AgAlGeS₄ [P1, no. 1]; LDA; mean electron mass: 1.58 electron masses
Cu₄InSn₂Sb [Pmm2, no. 25]; HSE06; density of states within about 0.2 eV of the Fermi level: 0.269 states/eV per atom
Zr₂CuAsP [P3m1, no. 156]; HSE06; calculated band gap: 0.00 eV
C14H8S6 [P21/c], at 4 GPa; PET-OMat-S+D3(BJ) (machine-learned potential); lowest optical phonon at the zone centre (negative if imaginary): 14.12 cm⁻¹
HfZr3Mo2Si4 [Cm]; PET-OMat-S (machine-learned potential); energy of formation: -0.79 eV per atom
TaMoAuAl₅ [Pmm2, no. 25]; PET-MAD-S 1.6 (machine-learned potential); energy of formation: -0.35 eV per atom
InB₂P₃ [P6₃/m, no. 176]; SOGGA; density of states within about 0.4 eV of the Fermi level: 0.155 states/eV per atom
Ca₃V₂O₇ [I4/mmm, no. 139]; PBEsol; density of states within about 0.4 eV of the Fermi level: 0.285 states/eV per atom
ScRhInAl4 [P4/mmm]; PBEsol; volume: 17.5 Å³ per atom
NaCuCdS2 [P3m1], at 3 GPa; PBEsol (remark: doubtful: the gap is so narrow that the bands may be inverted); hole mass (harmonic mean over directions): 0.232 m_e
Sb₄Te₃ [R-3m, no. 166]; SCAN+rVV10; volume: 31.2 Å³ per atom [experiment: volume = 31.50 Å³/atom (293 K, diffraction)]
FrRbNaSb [P-3m1, no. 164]; PBEsol; elastic constant C33: 12.07 GPa; elastic constant C44: 8.04 GPa; Poisson's ratio (Hill average): 0.244; longitudinal speed of sound in a polycrystal: 2.204 km/s; transverse speed of sound in a polycrystal: 1.283 km/s; elastic Debye temperature: 120.7 K